First-principles data

Task: estimate the GGA-PBE result for CaCeFe2O6 (space group R32) (at 8 GPa).
Answer: total magnetic moment per atom 0.5 Bohr magnetons per atom

Q: What does PBE+U give for Ca$_3$Co$_3$B$_4$O$_{12}$ (space group R3, rhombohedral)?
A: The total magnetic moment per atom is 0.1 Bohr magnetons per atom.

Q: What does GGA-PBEsol give for LaCo$_2$As$_2$ (space group I4/mmm, tetragonal) (lattice fixed to that of LaPd$_2$As$_2$)?
A: The total magnetic moment per atom is 0.4 Bohr magnetons per atom.
Experiment gives unstrained LaCo2As2 (I4/mmm) a saturation moment per atom of 0.2 μB (single crystal, 2 K, magnetization against field).

Task: estimate the r²SCAN result for MnCo (space group Pm$\bar{3}$m, cubic).
Answer: total magnetic moment per atom 2.0 Bohr magnetons per atom

Q: What does GGA-PBE give for K2AuMnF6 (space group Fm-3m, No. 225) (on the lattice of K2AgMnF6)?
A: The total magnetic moment per atom is 0.4 Bohr magnetons per atom.

Task: estimate the GGA-PBE result for CrTaC2 (space group P4/mmm).
Answer: total magnetic moment per atom 0.6 Bohr magnetons per atom

Task: estimate the GGA-PBEsol result for iron palladium (FePd) (space group Pm$\bar{3}$m, cubic) (remark: not the ground state).
Answer: total magnetic moment per atom 1.7 Bohr magnetons per atom
Experiment gives Fe0.5Pd0.5 (alloy, Fm-3m) a saturation moment per atom of 1.586 μB.

Task: estimate the GGA-PBE result for Ba$_2$CaOsO$_6$ (space group Fm$\bar{3}$m, cubic) (under an applied pressure of 6 GPa).
Answer: total magnetic moment per atom 0.2 Bohr magnetons per atom

Q: What does GGA-PBE give for CrAu$_4$ (space group I4/m, tetragonal) (spin-polarized, FM)?
A: The total magnetic moment per atom is 0.8 Bohr magnetons per atom.

Task: estimate the LDA (VWN) result for ReFePtNi (space group Pmmm, orthorhombic) (remark: not the ground state).
Answer: total magnetic moment per atom 0.5 Bohr magnetons per atom

Q: What does GGA-PBE give for rutile iron(II) fluoride (space group P4$_2$/mnm, tetragonal) (applied [110]–[001] shear of +3.38%)?
A: The total magnetic moment per atom is 0.0 Bohr magnetons per atom.
Experimentally, FeF2 (amorphous) has a saturation moment per atom of 1.3 μB (film, approximate; saturated at high field, below 21 K, magnetization).

Task: estimate the PBE+D3(BJ) result for MoVS$_4$ (space group P$\bar{6}$m2, hexagonal) ((0001) plane strained biaxially by +1.5%, remaining dimensions unchanged).
Answer: total magnetic moment per atom 0.1 Bohr magnetons per atom

Task: estimate the GGA-PBE result for Co$_7$Si$_4$ (space group P$\bar{6}$m2, hexagonal) (AFM, alternating (11$\bar{2}$0) planes).
Answer: total magnetic moment per atom 0.0 Bohr magnetons per atom

Task: estimate the PBE+U result for Ag$_2$MnAlF$_7$ (space group Ima2, orthorhombic).
Answer: total magnetic moment per atom 0.0 Bohr magnetons per atom

Task: estimate the GGA-PBE result for V$_7$CrAs$_2$P$_4$ (space group Cmcm, orthorhombic).
Answer: total magnetic moment per atom 0.0 Bohr magnetons per atom

Q: What does SCAN give for ordered MnS$_{0.5}$Se$_{0.5}$ (space group P3m1, trigonal)?
A: The total magnetic moment per atom is 2.5 Bohr magnetons per atom.

Q: What does r²SCAN give for HfTiV$_2$Se$_8$ (space group Cmm2, orthorhombic)?
A: The total magnetic moment per atom is 0.2 Bohr magnetons per atom.

Q: What does WC give for TiYAl2O6 (space group P-3m1) (+2.25% shear strain between [1-100] and [0001])?
A: The total magnetic moment per atom is 0.1 Bohr magnetons per atom.

Q: What does GGA-PBE give for HfTi$_2$Cr$_2$N$_5$ (space group R3m, rhombohedral)?
A: The total magnetic moment per atom is 0.4 Bohr magnetons per atom.

Task: estimate the PBE+U result for Sr$_3$Ni$_{10}$O$_{17}$ (space group C2/m, monoclinic).
Answer: total magnetic moment per atom 0.1 Bohr magnetons per atom

Task: estimate the GGA-PBEsol result for β-CrPO4 (space group Cmcm) (remark: not the ground state).
Answer: total magnetic moment per atom 0.5 Bohr magnetons per atom

Q: What does GGA-PBEsol give for Zn$_2$CrGe$_2$ (space group Imm2, orthorhombic)?
A: The total magnetic moment per atom is 0.4 Bohr magnetons per atom.

Task: estimate the MS2 result for TiVO$_4$ (space group Cmmm, orthorhombic) (lattice fixed to that of TiNbO$_4$).
Answer: total magnetic moment per atom 0.2 Bohr magnetons per atom

Task: estimate the r²SCAN result for La$_2$Co$_2$O$_3$Se$_2$ (space group I4/mmm, tetragonal) (spin-polarized, FM).
Answer: total magnetic moment per atom 0.7 Bohr magnetons per atom